{"compound": "GaFeMgO4", "space_group": "P4122", "method": "r2SCAN+U", "largest atom-resolved magnetic moment [μ_B]": 4.00, "μ_0M_s [T]": 0.00, "FM stabilisation energy against the most favourable competing order [meV per magnetic atom]": -8}
{"compound": "Fe3In", "space_group": "Pm-3m", "method": "r2SCAN meta-GGA", "largest atom-resolved magnetic moment [μ_B]": 2.77, "μ_0M_s [T]": 1.62, "modulus of the electron spin polarization P(EF) [%]": 37, "FM stabilisation energy against the most favourable competing order [meV per magnetic atom]": 129}
{"compound": "Hf15MnZn16O48", "space_group": "R3", "method": "r2SCAN meta-GGA", "remark": "the magnetic order is undecided", "largest atom-resolved magnetic moment [μ_B]": 2.55, "μ_0M_s [T]": 0.04, "FM stabilisation energy against the most favourable competing order [meV per magnetic atom]": 0.0}
{"compound": "Ce2WC2", "space_group": "P42/mnm", "method": "r2SCAN meta-GGA", "remark": "the magnetic order is undecided", "largest atom-resolved magnetic moment [μ_B]": 0.46, "μ_0M_s [T]": 0.00, "modulus of the electron spin polarization P(EF) [%]": 0.00, "FM stabilisation energy against the most favourable competing order [meV per magnetic atom]": -2}
{"compound": "HfMn7Li16Te8O48", "space_group": "R3", "method": "r2SCAN+U", "largest atom-resolved magnetic moment [μ_B]": 2.64, "μ_0M_s [T]": 0.32, "FM stabilisation energy against the most favourable competing order [meV per magnetic atom]": 2}
{"compound": "LiGe2VO6", "space_group": "P21/c", "method": "r2SCAN+U", "largest atom-resolved magnetic moment [μ_B]": 1.50, "μ_0M_s [T]": 0.00, "FM stabilisation energy against the most favourable competing order [meV per magnetic atom]": -9, "measured": "ordered moment 1.14 μB (monoclinic pyroxene, antiferromagnetic, powder, for V, neutron scattering)"}
{"compound": "manganochromite (Cr2MnO4)", "method": "r2SCAN meta-GGA", "remark": "the magnetic order is undecided", "largest atom-resolved magnetic moment [μ_B]": 3.94, "μ_0M_s [T]": 0.31, "FM stabilisation energy against the most favourable competing order [meV per magnetic atom]": -47, "measured": "saturation moment per atom 0.171 μB (spinel, 4 K)"}
{"compound": "Ag2P2O7", "space_group": "C2/m", "method": "r2SCAN meta-GGA", "largest atom-resolved magnetic moment [μ_B]": 0.44, "μ_0M_s [T]": 0.00, "FM stabilisation energy against the most favourable competing order [meV per magnetic atom]": -54}
{"compound": "VUC2", "space_group": "R-3m", "method": "r2SCAN meta-GGA", "largest atom-resolved magnetic moment [μ_B]": 0.95, "μ_0M_s [T]": 0.00, "modulus of the electron spin polarization P(EF) [%]": 0.00, "FM stabilisation energy against the most favourable competing order [meV per magnetic atom]": -13.6}
{"compound": "IrSn11Sr4O16", "space_group": "P1", "method": "r2SCAN meta-GGA", "remark": "the magnetic order is undecided", "largest atom-resolved magnetic moment [μ_B]": 0.47, "μ_0M_s [T]": 0.02, "FM stabilisation energy against the most favourable competing order [meV per magnetic atom]": 0.0}
{"compound": "Th5CoSe4", "space_group": "I4/m", "method": "r2SCAN meta-GGA", "largest atom-resolved magnetic moment [μ_B]": 0.30, "μ_0M_s [T]": 0.02, "modulus of the electron spin polarization P(EF) [%]": 20, "FM stabilisation energy against the most favourable competing order [meV per magnetic atom]": 7}
{"compound": "Ti2NiAl", "space_group": "I4/mmm", "method": "r2SCAN meta-GGA", "largest atom-resolved magnetic moment [μ_B]": 0.66, "μ_0M_s [T]": 0.00, "modulus of the electron spin polarization P(EF) [%]": 0.00, "FM stabilisation energy against the most favourable competing order [meV per magnetic atom]": -22}
{"compound": "Ga5Co4Fe", "space_group": "R-3m", "method": "r2SCAN meta-GGA", "largest atom-resolved magnetic moment [μ_B]": 1.75, "μ_0M_s [T]": 0.00, "modulus of the electron spin polarization P(EF) [%]": 0.00}
{"compound": "Mn2Sb3O6Br", "space_group": "P2/c", "method": "r2SCAN+U+rVV10", "largest atom-resolved magnetic moment [μ_B]": 4.10, "μ_0M_s [T]": 0.00, "FM stabilisation energy against the most favourable competing order [meV per magnetic atom]": -16}
{"compound": "Nb4CuTe2Se6", "space_group": "C2/m", "method": "r2SCAN meta-GGA", "largest atom-resolved magnetic moment [μ_B]": 0.25, "μ_0M_s [T]": 0.00, "modulus of the electron spin polarization P(EF) [%]": 0.00, "FM stabilisation energy against the most favourable competing order [meV per magnetic atom]": -7}
{"compound": "ordered Hf0.75Ti0.25V2", "space_group": "Cm", "method": "r2SCAN meta-GGA", "remark": "the magnetic order is undecided", "largest atom-resolved magnetic moment [μ_B]": 1.11, "μ_0M_s [T]": 0.24, "modulus of the electron spin polarization P(EF) [%]": 11}